Simulation summary

crystal & space group & case & functional & remark & result & experimental value \\
\hline
Sc5ZrAu4 & P4/mmm & Zn substituting for Au (site 2 of 2), 1 in 16 & r²SCAN+D3(BJ) & - & N(E) within ~0.4 eV of E_F 0.819 states/eV per atom & - \\
indium gallium aluminum phosphide InGa₃Al₂P₆ & #5 & (100) face, 11.7 Å film & DFT-PBEsol & - & valence band maximum below the vacuum level 5.5 eV & - \\
Cd₅ZnS₂Se₄ & #157 & (101̄0) face, 18.9 Å film & hybrid DFT (HSE06) & - & calculated minimum direct band gap 2.191 eV & - \\
scheelite LuVO₄ & - & Sn_V, 1 in 4 & hybrid DFT (HSE06) & - & calculated largest E_g near the Fermi energy 3.488 eV; calculated highest occupied to lowest unoccupied eigenvalue gap 0.053 eV; net spin magnetisation per cell 1 μB; largest local magnetic moment (spin contribution) 0.272 μB & undoped LuVO4 (I41/amd): band gap = 3.87 eV (luminescence excitation spectra) \\
Ti-Co-Cu compound Ti₃Co₂Cu & #164 & (101̄0) face, 10.9 Å film & SevenNet-0 (machine-learned potential) & - & surface formation energy 1.6 J/m^2 & - \\
L21 ScCu₂Ga & - & (110) face, 10.8 Å film & HISS & - & vacuum work function 4.0 eV & - \\
Sb₂Se₃ & #12 & - & HSE06+D3 & - & V/N 27 A^3/atom & Sb2Se3 (Pnma): volume = 27.09 Å³/atom (diffraction) \\
manganese tin selenide MnSnSe₄ & #12 & V_Se× (next to 2 Mn and 1 Sn), 36-atom cell & BEEF-vdW & - & N(E) within ~0.4 eV of E_F 0.283 states/eV per atom; near-E_F spin polarization 17.23 %; net spin magnetisation per cell 18.64 μB; largest local magnetic moment (spin contribution) 3.490 μB & - \\
magnesium palladium oxide MgPd₃O₆ & #65 & Cu_Pd (6-fold site), 1 in 12 & PBE0 & - & calculated highest occupied to lowest unoccupied eigenvalue gap 0.000 eV & - \\
calcium gallium silicide Ca₃Ga₄Si₂ & #12 & - & r²SCAN+D3(BJ)-ATM & - & formation energy per atom -0.6 eV/atom & - \\
gold tin antimonide AuSnSb & #156 & V_Sb×, 27-atom cell, from the pure elements & OFR2 & doubtful: it includes the strain energy of another functional's geometry & defect formation energy 1.0 eV & - \\
ZrTiIr₂Co₂Zn₂ & #115 & - & hybrid DFT (HSE06) & doubtful: the average over energy may be far from the value at the Fermi level itself, and can even change the other way & N(E) within ~0.4 eV of E_F 0.138 states/eV per atom & - \\